Computed values

C4H6Te2 (Fdd2) was studied in rVV10, where its calculated VBM–CBM gap equals 2.08 eV.
D022 NbPd3 (+2.4% equibiaxial strain in (001)) was studied in TM, where its V/N equals 15.4 A^3/atom. Experimentally, unstrained NbPd3 (I4/mmm) has a volume of 15.01 Å³/atom (diffraction).
Within GGA-PBEsol, Ba4CaO5 (I4/m) is found to have an elastic stiffness c13 of 47.81 GPa, an elastic stiffness c33 of 133.2 GPa, an elastic stiffness c44 of 36.52 GPa, a Hill-averaged Poisson ratio of 0.283, an aggregate compressional wave velocity VP of 4.766 km s⁻¹ and a vt (polycrystal) of 2.621 km s⁻¹.
CH7N7O4 (Pc) (+1.5% equibiaxial strain in (001)) was studied in r2SCAN+D3(BJ), where its V/N equals 9.1 A^3/atom. In experiments on unstrained CH7N7O4 (Pc), the volume is 9.59 Å³/atom (293 K, diffraction).
Within r²SCAN, Cs2La2OSe3 (P3m1) is found to have a calculated minimum direct energy gap of 2.332 eV.
Within HSE, MgIn2Se2S2 (C2) is found to have a CBM effective mass of 0.20 m₀.
indium bismuthide (P4/nmm) (+1% [110] uniaxial strain) was studied in r2SCAN-L (remark: doubtful: the k-mesh, or the interpolation on it, may be too coarse), where its average DOS within approximately ±0.2 eV of the Fermi level equals 0.274 states/eV per atom and its mean Fermi speed equals 6.009 10⁵ m/s.
WTlF6 (R-3) was studied in r²SCAN, where its V/N equals 25.8 A^3/atom.
BaCaF2 (R-3m) was studied in LDA, where its formation energy from the elements equals -3.29 eV/atom.
NaNbSe2 (P-6m2) was studied in HISS+SOC, where its K0 equals 72 GPa.
Within GGA-PBEsol, EuIn2 (Imma) (lattice parameters set to EuCd2 values) is found to have an aggregate compressional wave velocity VP of 3.549 km s⁻¹, a vt (polycrystal) of 2.075 km s⁻¹ and a Debye temperature from elastic constants of 234.4 K.
MgLi2PbS4 (I-42m) was studied in HSE, where its calculated minimum direct energy gap equals 2.351 eV and its directional harmonic mean hole mass ⟨1/mh*⟩⁻¹ equals 0.698 m₀.